| compound | symmetry | system | method | remark | result | experiment |
|---|---|---|---|---|---|---|
| Ca3Mn2O7 | Cmcm | -2.4% uniaxial strain along [001] | PBE | - | cell volume per atom 11 Å^3/atom | unstrained Ca3Mn2O7 (Cmcm): volume 11.21 Å³/atom (diffraction) |
| scandium tantalate | P2₁ | +4.5% (100) biaxial strain | HSE06 | - | calculated smallest direct gap 4.661 eV | - |
| WO3 | Pm-3m | - | PET-MAD-S 1.6 (machine-learned potential) | - | Hill-averaged shear modulus GH 118.2 GPa; E_VRH 301.0 GPa; elastic stiffness constant C11 576.0 GPa; elastic stiffness constant C12 42.86 GPa; elastic stiffness constant C44 63.73 GPa; Poisson's ratio from the Hill-averaged bulk and shear moduli 0.273 | - |
| ordered Ta₀.₅Nb₀.₅C | P6̄ | - | PET-OMAD-S (machine-learned potential) | - | Hill-averaged shear modulus GH 124.4 GPa; E_VRH 323.0 GPa; elastic stiffness constant C11 404.6 GPa; elastic stiffness constant C12 212.0 GPa; elastic stiffness constant C13 148.6 GPa; elastic stiffness constant C33 586.9 GPa | - |
| lanthanum indate | Imma | - | optB88-vdW | doubtful: it includes the strain energy of another functional's geometry | formation energy from the elements -2.7 eV/atom | - |
| magnesium metagermanate | C2/m | +3% (001) biaxial strain | PBEsol | - | unit-cell parameter a 11.38 Å; cell parameter along the b axis 3.037 Å; cell length c 6.307 Å; ρ 4.600 g/cm³; nearest-neighbor distance averaged over all atoms 1.865 Å; shortest Ge–neighbor distance in the first coordination shell 1.749 Å | unstrained MgGeO3 (ilmenite, R-3): density 4.97 g/cm³ |
| Mn₂Cu₂AsSb | P4mm | +1.2% axial strain in the [001] direction | LDA | not the ground state | calculated bandgap 0.0 eV | - |
| mercury telluride | P3₂21 | - | LDA | - | calculated bandgap 0.3 eV | HgTe (phase not stated): band gap 0.0 eV (zero-gap material) |
| AlZnCuRe | P4mm | external pressure of 8 GPa | PBE | - | cell volume per atom 13 Å^3/atom | - |
| MoSi₂C₃ | P3m1 | - | PBE | - | unit-cell parameter a 3.113 Å; cell length c 16.10 Å; ρ 4.626 g/cm³; nearest-neighbor distance averaged over all atoms 1.916 Å | - |
| Cs2LiIrC6N6 | Fm-3m | +2.4% biaxial strain in the (001) plane | LDA | - | E(ε) − E(0) 5.458 meV atom⁻¹; average in-plane stress (σxx + σyy)/2 (tensile > 0) 1.831 GPa | - |
| Hg2Zn4Se3Te3 | P3m1 | +4.5% shear strain between [11-20] and [0001] | Stillinger-Weber (force field) | - | E(ε) − E(0) 3.474 meV atom⁻¹; tangential stress 0.915 GPa | - |
| ordered Ga₀.₅Al₀.₅N | P4/mmm | -2% axial strain in the [001] direction | PBE | - | calculated smallest direct gap 1.899 eV | - |
| cadmium aluminum selenide | Fd3̄m | - | PET-OMAD-S (machine-learned potential) | without LO-TO splitting | maximum zone-center phonon frequency (no LO-TO splitting) 368 cm-1 | - |
| ordered Mg₀.₂₅Zn₀.₇₅O | P3m1 | +0.8% axial strain in the [11̄00] direction | WC | - | harmonic average of the effective mass of holes over crystal directions 0.655 m₀ | - |
| Bi₂FeSe₄ | - | 2D slab, isotropic in-plane strain of +6% | revPBE | - | net magnetization 0.6 μ_B/atom | - |
| ordered Ge₀.₇₅Sn₀.₂₅ | Cm | - | GFN1-xTB (tight binding) | - | cell volume per atom 26 Å^3/atom | - |
| ordered Mg₀.₅Zn₀.₅O | P3m1 | - | LDA | - | calculated bandgap 1.7 eV | Mg0.5Zn0.5O (alloy): band gap 4.5 eV (film, metastable solid solution) |
| NiRu₅Ta₂Ti₂ | P4mm | -3.6% axial strain in the [100] direction | PET-OMat-S (machine-learned potential) | - | E(ε) − E(0) 14.49 meV atom⁻¹; applied uniaxial stress (σ > 0 for tension) -8.836 GPa | - |
| AuLi₂P | Cmcm | - | PBE+D3(BJ) | - | formation energy from the elements -0.6 eV/atom | - |
| PbSn₂Si | P4̄m2 | - | PET-MAD-S 1.6 (machine-learned potential) | - | formation energy from the elements 0.2 eV/atom | - |
| tetragonal silicon disulfide | I4̄2d | - | GW (G0W0 from PBE) | - | calculated smallest direct gap 4.219 eV | - |
| AgCuAl2 | P3m1 | - | PBEsol | - | ρ 6.249 g/cm³; nearest-neighbor distance averaged over all atoms 2.625 Å; unit-cell parameter a 2.849 Å; cell length c 8.518 Å; avg. NN distance at the Ag site (12 neighbors) 2.790 Å | - |
| AgSb₂GaSe₅ | P3m1 | - | PBE+D3(BJ) | - | ρ 6.467 g/cm³; nearest-neighbor distance averaged over all atoms 2.743 Å; unit-cell parameter a 3.949 Å; cell length c 15.52 Å; avg. NN distance at the Ag site (6 neighbors) 2.775 Å | - |